Compound	Space group	Case	Method	Remark	Result	expt.
GeSi2N4	Imma	+1.2% uniaxial strain along [100]	PBEsol	-	maximum distance from Si to its first-shell neighbors 1.926 Å; ⟨ε⊥⟩ -0.206 %	-
LaHfNO2	Pmma	-	PBEsol	-	cell volume per atom 14 Å³ per atom	-
AuCu3Sn4	P2/m	+1.5% uniaxial strain along [100]	LDA	-	theoretical energy band gap 0.0 eV	-
WTiO5	Amm2	+2.4% (001) biaxial strain	LAK	doubtful: the gap is so narrow that the bands may be crossed or inverted	theoretical energy band gap 0.1 eV	-
BaN2	C2/c	-	r²SCAN	-	average DOS within approximately ±0.2 eV of the Fermi level 0.485 states/eV per atom	-
YTlBr4	Cmmm	+2.25% uniaxial strain along [001]	PBEsol	without LO-TO splitting	highest optical phonon frequency at Γ 195 cm^-1	-
AlBP2	P-6m2	at a pressure of 4.5 GPa	PBE+D3(BJ)	-	cell volume per atom 14 Å³ per atom	-
Zn3SSe2	Imm2	-	PBE	-	E_form -0.7 eV atom⁻¹	-
GaTe	-	nanosheet, biaxial in-plane strain ε = +0.8%	PBE	-	mean NN distance 2.595 Å; distance between the outermost atomic planes 4.996 Å; shortest center-to-vertex distance in the Ga coordination polyhedron 2.477 Å; maximum distance from Ga to its first-shell neighbors 2.713 Å	-
CuAu-ordered Ga0.5Al0.5N	-	-3% uniaxial deformation along [001], cell otherwise fixed	GW (G0W0 from PBE)	-	theoretical energy band gap 4.6 eV	-
ordered Mg0.25Cd0.25Zn0.5S	Pm	-	PBE0@PBE	-	theoretical Eg^dir 3.869 eV	-
ordered ScCl1.5Br1.5	R3	-	vdW-DF-cx	-	min. optical phonon freq. at Γ (imag. as negative) 66.66 cm^-1	-
Ta3HfC4	C2/m	-	PET-OMat-S (machine-learned potential)	without LO-TO splitting	highest optical phonon frequency at Γ 679 cm^-1	-
Ac2ZnSn	Fm-3m	+1% biaxial strain in the (001) plane, other dimensions held	MACE-MPA-0 (machine-learned potential)	without LO-TO splitting	highest optical phonon frequency at Γ 99 cm^-1	-
ZrSiO4	Cmmm	-	PBE	-	crystallographic density Dx 4.810 g cm⁻³; mean NN distance 1.867 Å; cell length a 6.414 Å; b lattice parameter 6.613 Å; unit-cell parameter c 2.984 Å; mean distance d_avg of the 6 nearest atoms from the Zr site 2.087 Å	ZrSiO4 (zircon, I41/amd): density 4.7 g/cm³ (298 K)
Nb2CN	Imma	-	PET-OMAD-S (machine-learned potential)	-	total energy with respect to the P4/nmm-ordered phase -7.436 meV/atom	-
NiAs-type TiS	-	+1.5% (0001) biaxial strain	LDA	without LO-TO splitting	highest optical phonon frequency at Γ 369 cm^-1	-
Hf2ZrBa3O9	P4/mmm	uniaxial strain ∥ [001]: +3%	LDA	-	strain energy 11.58 meV/atom; uniaxial tensile stress (negative in compression) 8.673 GPa	-
NiAs-type FeS	-	fixed FeSe cell	PBE	without LO-TO splitting	highest optical phonon frequency at Γ 198 cm^-1	-
Mn3RuO8	Pm	+1.6% uniaxial deformation along [100], cell otherwise fixed	MS2	not the ground state	average DOS within approximately ±0.4 eV of the Fermi level 0.170 states/eV per atom; spin polarisation in the vicinity of the Fermi level -0.93 %; largest local spin magnetic moment μ_spin 2.713 Bohr magnetons	-
TlI-type SnS	-	-	PET-OMat-S (machine-learned potential)	doubtful: it includes the strain energy of another functional's geometry	E_form -0.4 eV atom⁻¹	SnS (Pnma): formation enthalpy -100 kJ/mol, or -0.5182 eV/atom (298 K)
PtSn2S3Se3	-	nanosheet	PBE	doubtful	ionisation energy 5.7 eV	-
Ni6Ca2P5	I4/mmm	-	PBE	-	magnetization M 0.0 μ_B/atom	-
Al4In2NAs5	P3m1	-	GFN1-xTB (tight binding)	-	min. optical phonon freq. at Γ (imag. as negative) -31.10 cm^-1	-
Pb2SiGeN4	P3m1	-1% biaxial strain in the (0001) plane	PBE+D3(BJ)	-	cell volume per atom 15 Å³ per atom	-
Sc2Si2O7	P21/m	-	PBEsol	-	min. optical phonon freq. at Γ (imag. as negative) 142.5 cm^-1; mean clamped-ion dielectric constant 3.783; mean long-wavelength refractive index 1.945	Sc2Si2O7 (thortveitite, C2/m): refractive index 1.756 (single crystal, at 589 nm, least principal value)
W2MoO9	Cmmm	+1.5% biaxial strain in the (001) plane	PBE	-	mean in-plane stress σ∥ (positive = tensile) 6.194 GPa	-
HfTiW2Mo2	Imm2	-	PBEsol	-	cell length a 5.228 Å; b lattice parameter 5.297 Å; unit-cell parameter c 7.442 Å; crystallographic density Dx 12.66 g cm⁻³; mean NN distance 2.772 Å; shortest center-to-vertex distance in the W coordination polyhedron 2.629 Å	-
ordered Mg0.5Zn0.5O	P-4m2	+0.5% (001) biaxial strain	PBE	without LO-TO splitting	highest optical phonon frequency at Γ 515 cm^-1	-
MgSiN2	R3m	fixed MgGeN2 cell	MACE-MPA-0 (machine-learned potential)	-	modulus of rigidity (Hill average) 48.68 GPa; Young's modulus E in the Hill approximation 122.7 GPa; elastic stiffness c11 145.9 GPa; elastic stiffness c12 75.70 GPa; elastic stiffness c13 26.84 GPa; elastic stiffness c33 218.8 GPa	unstrained MgSiN2 (Pna21): shear modulus 113 GPa (powder), Young's modulus 281 GPa (ceramic)
CdSiCS	P3m1	uniaxial strain ∥ [0001]: -1%	PBEsol	-	cell length a 3.340 Å; unit-cell parameter c 6.344 Å; crystallographic density Dx 5.000 g cm⁻³; mean NN distance 2.076 Å; shortest center-to-vertex distance in the C coordination polyhedron 1.980 Å; maximum distance from C to its first-shell neighbors 2.183 Å	-
TaW2	P-3m1	-	PBE	-	min. optical phonon freq. at Γ (imag. as negative) 147.4 cm^-1	-